Calculated properties

DFT (r2SCAN) gives the (0001) surface of Bi3Se3O (P63/m) (6.0 Å film) a surface energy per unit area of 0.2 J/m^2.
DFT (r2SCAN) gives Fe5Pt2PdNi2 (P4/mmm) (remark: doubtful: it includes the strain energy of another functional's geometry) a formation energy per atom of -0.2 eV per atom.
EAM (force field) gives the NiAgCu2(100) surface (I4/mmm) (film thickness 3.7 Å) a surface energy per unit area of 1.3 J/m^2.
PET-OMat-S (machine-learned potential) predicts that substitutional Cu on the Fe site (Cu_Fe) (next to 6 Fe, 5 Mn and 3 Ni) in Mn3Fe3Ni (R3m) (1 in every 12 substituted) has a substitutional energy of 0.6 eV.
DFT (LDA) gives YHBrI (P-3m1) (remark: doubtful: it includes the strain energy of another functional's geometry) a formation energy per atom of -1.7 eV per atom.
HISS predicts that the Hf2Ta2NbC5(001) surface (I4/mmm) (film thickness 11.2 Å) has a DOS within ~0.2 eV of E_F of 0.227 states/eV per atom.
DFT (r2SCAN) gives substitutional Au on the Ag site (Au_Ag) in Ca2Pd3AgAs4 (P-4m2) (1 in every 4 substituted) a DOS within ~0.4 eV of E_F of 0.339 states/eV per atom.
DFT (PBEsol) gives the UCu2P2(11-20) surface (P-3m1) (film thickness 3.8 Å) (remark: doubtful) a total magnetic moment per atom of 0.4 Bohr magnetons per atom.
BEEF-vdW predicts that the SrGeOSe2(100) surface (P2_12_12_1) (film thickness 9.3 Å) has an IP of 5.7 eV.
DFT (r2SCAN) gives a neutral In-site vacancy (V_In) (site 3 of 5) in ordered BaIn3.5Al0.5 (P-4m2) (30 atoms per supercell) a DOS within ~0.4 eV of E_F of 0.326 states/eV per atom.
GW (G₀W₀@HSE06) gives 2H-tungsten(IV) telluride a computed largest eigenvalue gap in the neighborhood of the Fermi level of 1.204 eV and a computed HOMO-LUMO energy gap ΔE_HL of 1.204 eV. Measurements on WTe2 (6-layer polytype, Pmn21) find a band gap of 0.03 eV (film, doped, 2 layers, 10 K, ARPES).
r²SCAN+D3(BJ)-ATM gives substitutional Pd on the Pt site (Pd_Pt) (next to 12 Pt) in RhPt4 (R-3m) (1 in every 28 substituted) a substitutional energy of -0.1 eV.
DFT (r2SCAN) predicts that Y5Pd4In (P4/mmm) has a mean atomic volume of 22 Å³/atom.
r²SCAN+SOC predicts that a neutral Hf vacancy (site 1 of 2) in Hf4VC5 (R-3m) (30-atom cell, from the pure elements) (remark: doubtful: it includes the strain energy of another functional's geometry) has a formation energy E_f of 9.6 eV.
WC predicts that Ag2ZnSnS3Te (P1) has a computed HOMO-LUMO energy gap ΔE_HL of 0.062 eV.
vdW-DF3-opt1 predicts that the Mg2Ga2Al3(110) surface (C2/m) (film thickness 11.2 Å) (remark: doubtful) has a DOS within ~0.2 eV of E_F of 0.342 states/eV per atom.
HSE12 predicts that substitutional Bi on the Sb site (Bi_Sb) in In3GaAs2Sb2 (Pmm2) (1 in every 8 substituted) has a computed largest eigenvalue gap in the neighborhood of the Fermi level of 0.262 eV and a computed HOMO-LUMO energy gap ΔE_HL of 0.262 eV.
v2-sregTM predicts that substitutional Se on the Sb site (Se_Sb) (next to 3 Ca, 1 Hf and 2 Zr) in Ca2HfZrSb4 (P2/m) (1 in every 16 substituted) has a DOS within ~0.4 eV of E_F of 0.279 states/eV per atom.
HSE03 predicts that substitutional Cd on the Mn site (Cd_Mn) in H2MnPCO6 (C2/m) (1 in every 4 substituted) has a computed largest eigenvalue gap in the neighborhood of the Fermi level of 4.176 eV, a computed HOMO-LUMO energy gap ΔE_HL of 4.176 eV, a total spin magnetic moment of the cell of 15 Bohr magnetons and a largest on-site spin moment of 4.479 Bohr magnetons.
DFT (PBEsol) predicts that Na3Sr3AsSb2 (P-62m) has a m_e* of 0.12 mₑ.
SCAN predicts that the barium hydride nitride(11-20) surface (P-3m1) (film thickness 3.9 Å) has an electron affinity (EA) of 0.8 eV.
hybrid DFT (HSE06) predicts that a neutral native Sn interstitial (Sn_i) in SnGe4Si7 (P3m1) (36-site supercell, all Δμ = 0 relative to the elemental phases) (remark: doubtful: it includes the strain energy of another functional's geometry) has a formation energy E_f of 3.8 eV.
r²SCAN+rVV10 gives the Ti2Co3Si(10-10) surface (P6_3/mmc) (film thickness 8.3 Å) (remark: doubtful: it includes the strain energy of another functional's geometry) a surface energy per unit area of 3.2 J/m^2.
DFT (r2SCAN) predicts that a (110)-oriented film of GdCu (~12 Å thick, outermost Cu replaced by Ag) has a work function φ of 3.3 eV.